PBE+D3(BJ) predicts that Bi2Sb2P3I3 [Cm] (+1% biaxial strain in the (001) plane) has a density of states N(E) averaged over approximately EF ± 0.2 eV of 0.348 states/eV per atom, a ΔE vs. the undeformed cell of 0.954 meV atom⁻¹ and an avg. in-plane stress (+ = tension) of 0.411 GPa.
DFT-PBE predicts that CaCl2-type calcium dibromide [No. 58] (-0.5% [010] uniaxial strain) has a V/N of 33.6 Å³/atom. In experiments on unstrained CaBr2 (Pnnm), the volume is 32.74 Å³/atom (diffraction).
rVV10 gives Sn2TeSe [Pmc21] a computed electronic band gap of 0.51 eV.
Stillinger-Weber (force field) predicts that HgZnS₂ [No. 8] (remark: without LO-TO splitting) has a top zone-centre optical mode of 446 1/cm.